{"formula": "wurtzite aluminum antimonide", "sg": "P6_3mc, hexagonal", "xc": "PBE", "remark": "without LO-TO splitting", "highest-frequency Γ mode without LO–TO splitting [cm^-1]": 311, "experiment": "AlSb (F-43m): highest zone-centre phonon = 319 cm⁻¹ (infrared reststrahlen reflectivity)"}